1. thallium copper selenide TlCu3Se2 [C2/m]: r²SCAN atomic volume 20 Å3/atom
2. Cd4Ag7TlGe4S16 [P1]: r2SCANh atomic volume 23 Å3/atom
3. Cu16MgZn7Si8S32 [Cm]: r2SCANh atomic volume 18 Å3/atom
4. Sc5AsSe4 [I4/m]: r²SCAN atomic volume 20 Å3/atom
5. CaZn2Al2 intermetallic [I4/mmm]: r²SCAN atomic volume 19 Å3/atom
6. CoAs2O6 [P-31m]: r2SCANh atomic volume 10 Å3/atom
7. barium rhodium silicide BaRh12Si6 [R-3m]: r²SCAN atomic volume 15 Å3/atom
8. gold scandium oxide AuScO2 [P63/mmc]: r2SCAN+rVV10 atomic volume 14 Å3/atom
9. SmCsGeS4 [P212121]: r²SCAN atomic volume 29 Å3/atom
10. cesium bismuth fluoride CsBiF6 [R-3]: r2SCAN+rVV10 atomic volume 18 Å3/atom [experiment: volume 18.78 Å³/atom (diffraction)]
11. BaGa2Se2S2 [Cccm]: r2SCAN+rVV10 atomic volume 27 Å3/atom
12. Mg5Te4S [I-4]: r2SCAN+rVV10 atomic volume 31 Å3/atom
13. Sc16Co24Ir7Pd intermetallic [C2/m]: r²SCAN atomic volume 14 Å3/atom
14. PdAu3 intermetallic [I4/mmm]: r²SCAN atomic volume 17 Å3/atom
15. barium nickel germanide BaNi2Ge2 [I4/mmm]: r²SCAN atomic volume 20 Å3/atom
16. Fe11Ir5 intermetallic [P4/mmm]: r²SCAN atomic volume 13 Å3/atom